Calculated properties

According to PET-MAD-S 1.6 (machine-learned potential), epsilon-FeSi in P213 (+3% biaxial strain in the (001) plane) (remark: without LO-TO splitting) has a highest optical phonon frequency at Γ of 450 cm⁻¹. Experiment gives unstrained FeSi (cubic, P213) a highest zone-centre phonon of 466 cm⁻¹ (single crystal, 20 K, infrared reflectivity with Kramers-Kronig analysis).
According to r²SCAN, AgAl2LiSe3Te in P1 has a mass density of 4.354 g/cm^3, an average nearest-neighbor distance of 2.480 Å, an a-axis length of 5.992 Å, a b-axis length of 6.119 Å, a lattice parameter c of 6.935 Å and an average distance from Li to its 4 nearest neighbors of 2.624 Å.
According to HSE06, HfN4Nb2Ta in P3m1 has a calculated band gap Eg of 0.00 eV.
According to PBEsol, Ba4Tl3InP4 in Cm has a polycrystalline shear wave velocity of 1.868 km s⁻¹ and a Debye temperature from elastic wave velocities of 197.3 K.